Calculated properties

Measurements on CsNbO3 (P21/c) find a volume of 18.67 Å³/atom (diffraction). When CsNbO3 [Pm-3m] is calculated with DFT (PBE), the V/N is 14.2 Å³/atom.
When rhombohedral Cd6S4TeSe [R3] is calculated with MACE-MPA-0 (machine-learned potential), the isotropic shear modulus μ (Hill approximation) is 14.30 GPa, the modulus of elasticity (Hill average) is 38.74 GPa, the elastic stiffness constant C11 is 64.08 GPa, the elastic stiffness constant C12 is 37.22 GPa, the elastic stiffness constant C13 is 30.30 GPa and the elastic stiffness constant C33 is 76.58 GPa.
When monoclinic Mo4S6SeTe [Pm] (sheared by +2.25% between the [010] and [001] axes) is calculated with HSE06@PBE, the theoretical band gap Eg is 1.00 eV.
When monoclinic WTi3O8 [C2/m] is calculated with CHGNet 0.3.0 (machine-learned potential), the V/N is 11.1 Å³/atom.
We ran r2SCAN+D3(BJ) on orthorhombic NbMo3S8 [Pmm2] (-2.4% (010) biaxial strain) and found that its distance from S to its farthest first-shell neighbor is 2.431 Å and its εzz (z normal to the (010) plane) is 0.861 %.
When a sheet of MoReS2Se2 (+1.5% biaxial strain in its plane) is calculated with DFT (PBE), the mean NN distance is 2.441 Å, the distance between the outermost atomic planes is 3.355 Å, the shortest bond length from Re to its first coordination sphere is 2.376 Å and the distance from Re to its farthest first-shell neighbor is 2.551 Å.
When Si2GeN4 [P21/m] is calculated with HSE06@PBE, the theoretical band gap Eg is 5.21 eV.
We ran PET-OMat-S (machine-learned potential) on CoAgCu2 [R-3m] and found that its formation energy per atom is 0.20 eV per atom.
When cubic Rb2PdAgF6 [Fm-3m] is calculated with DFT (PBEsol), the formation energy per atom is -1.88 eV per atom.
We ran DFT (PBEsol) on monoclinic Sc3Al2N5 [C2/m] (uniaxial strain ε = -0.75% along [100]) and found that its E_strained − E_unstrained is 0.822 meV/atom and its longitudinal stress in uniaxial tension (+) or compression (−) is -3.286 GPa.
We ran DFT (PBEsol) on a two-dimensional (2D) nanosheet of Nb2MoS6 and found that its ionization potential (IP) is 5.98 eV.
In experiments on unstrained SrSi2 (I41/amd), the volume is 22.63 Å³/atom (diffraction). When beta-SrSi2 [I41/amd] (+1.5% biaxial strain in the (001) plane) is calculated with DFT (PBEsol), the V/N is 22.7 Å³/atom.
When a sheet of WTe2 is calculated with DFT (PBEsol), the mean NN distance is 2.713 Å, the distance between the outermost atomic planes is 3.626 Å, the unit-cell parameter a is 3.496 Å and the average distance from the Te site to its 3 nearest neighbors is 2.713 Å.
When cubic NbO (niobium monoxide) [Pm-3m] (-1% (001) biaxial strain) is calculated with MACE-MPA-0 (machine-learned potential), the lowest ω_opt(Γ) (< 0 if imaginary) is 49.13 1/cm.
We ran DFT (LDA) on monoclinic SnSi7C8 [Cm] (uniaxial strain ε = -4.5% along [001]) and found that its effective mass of electrons is 0.35 mₑ.
In experiments on unstrained InP (zinc blende, F-43m), the highest zone-centre phonon is 302 cm⁻¹ (confocal micro-Raman). When zinc-blende InP [F-43m] (+0.5% biaxial strain in the (001) plane) is calculated with PBEsol+D3(BJ) (remark: without LO-TO splitting), the highest optical phonon frequency at Γ is 309 1/cm.